Simulation summary

r2SCAN+U run on Cs2AgMnF6 in I4/mmm finished: theoretical minimum vertical gap between the valence and conduction bands = 1.24 eV
RPBE run on YB12 in Fm-3m, compare: mixture finished: RPBE equilibrium volume = 8.24 Å3/atom, energy of formation E_f at the RPBE level = -0.244 eV per atom; vs measured: volume 8.11 Å³/atom (diffraction)
r²SCAN run on CsBO2 in R-3c finished: volume per atom = 19 Å3/atom; vs measured: volume 18.71 Å³/atom (diffraction)
HSEsol run on NaBaAs in P63/mmc finished: theoretical VBM–CBM gap = 1.1 eV
r2SCAN+rVV10 run on Y3Cu3As4 in R-3m finished: crystallographic density D_x = 6.50 g/cm^3, crystal binding energy relative to isolated atoms = 4.85 eV per atom, density of states at the Fermi level = 0.082 per eV per atom
GGA-PBE run on Si in I-42d, spin-restricted finished: theoretical minimum vertical gap between the valence and conduction bands = 0.77 eV; vs measured: Si (diamond structure, Fd-3m): smallest direct gap 3.35 eV (at Gamma point)
r²SCAN run on Heusler TmAg2In finished: volume per atom = 20 Å3/atom; vs measured: volume 20.24 Å³/atom (diffraction)
r2SCAN+U run on FeCrO4 in I41md finished: current spin polarization along the optimal direction = 0.0 %, maximum altermagnetic spin splitting = 0.00 eV, average altermagnetic spin splitting = 0.000 eV, energy of the lowest non-altermagnetic order relative to the lowest altermagnetic order = -128.6 meV per magnetic atom
r²SCAN run on GdAg2Ge2 in I4/mmm finished: crystallographic density D_x = 8.69 g/cm^3, energy above the convex hull of competing phases = 10 meV atom⁻¹, crystal binding energy relative to isolated atoms = 3.90 eV per atom, density of states at the Fermi level = 0.21 per eV per atom
GGA-PBE run on Cs2Ag2SnTe4 in P42/mcm finished: crystallographic density D_x = 5.04 g/cm^3, energy above the convex hull of competing phases = 31 meV atom⁻¹, crystal binding energy relative to isolated atoms = 2.65 eV per atom
rev-vdW-DF2 run on TlBiSeI2 in P21/m finished: theoretical minimum vertical gap between the valence and conduction bands = 1.02 eV
r2SCAN+U run on Rb3FeO4 in Imm2 finished: theoretical VBM–CBM gap = 0.8 eV
HSE run on Fe2OCl4 in C2/m finished: theoretical VBM–CBM gap = 3.0 eV
r²SCAN run on RhOsS3 in R32 finished: crystallographic density D_x = 7.91 g/cm^3, energy above the convex hull of competing phases = 112 meV atom⁻¹, crystal binding energy relative to isolated atoms = 4.91 eV per atom
an optimally tuned hybrid (PBE-based) run on TlHg2GaSe4 in I222 finished: tuned fraction of short-range exact exchange = 28.1 %, Wannier spread Ω of the orbital used for tuning = 2.87 Å²
r2SCAN+rVV10 run on 2H-SnS2 finished: E_form = -0.5 eV per atom; vs measured: formation enthalpy -154 kJ/mol, or -0.532 eV/atom (298 K)
r²SCAN run on KScO2 in I-42d finished: net spin moment = 0.0 Bohr magnetons per atom
GGA-PBE run on VMo2S4 in C2/m finished: E_form = -0.8 eV per atom
HSE run on Tl3PS4 in I-43m finished: theoretical minimum vertical gap between the valence and conduction bands = 2.57 eV; vs measured: Tl3PS4 (Pnma): band gap 2.0 eV (from S K emission and absorption edges, error 0.2 eV, X-ray emission and absorption)
r2SCAN+rVV10 run on AgLuF4 in I41/amd finished: net spin moment = 0.0 Bohr magnetons per atom
r²SCAN run on Mn2(NH3)S2 in P21/m finished: maximum magnetic moment on an individual atom = 3.95 Bohr magnetons, J_s = 0.00 T, magnetic energy difference ΔE = E_other − E_FM (lowest-energy other order) = -254 meV per magnetic atom
r²SCAN run on BaSrZr2O3N2 in P4/nmm finished: rigidity modulus = 69.2 GPa, Young's modulus of elasticity = 178 GPa
r²SCAN run on Li3CuMn4O12 in Imm2 finished: E_form = -1.6 eV per atom
r²SCAN run on CdSO4 in P3121 finished: crystallographic density D_x = 4.70 g/cm^3, energy above the convex hull of competing phases = 33 meV atom⁻¹, crystal binding energy relative to isolated atoms = 4.06 eV per atom; vs measured: CdSO4 (orthorhombic, Pmn21): density 4.691 g/cm³